DFT results

Within DFT-PBEsol, orthorhombic CaMgCuO3 (Imm2, no. 44) is found to have a calculated band gap of 0.00 eV.
monoclinic Na4B2O5 (C2/c, no. 15) (+2% biaxial strain in the (100) plane, other dimensions held) was studied in HSE06@PBE, where its calculated band gap equals 5.17 eV.
tetragonal ordered BaZr0.5Ti0.5O3 (P4/mmm, no. 123) (at 8 GPa) was studied in DFT-PBE, where its calculated band gap equals 2.36 eV. Measurements on BaZr0.5Ti0.5O3 (alloy, Pm-3m) at ambient pressure find a band gap of 3.3 eV (diffuse reflectance).
Within DFT-r2SCAN, trigonal Ge11C (P3m1, no. 156) is found to have a calculated band gap of 0.00 eV.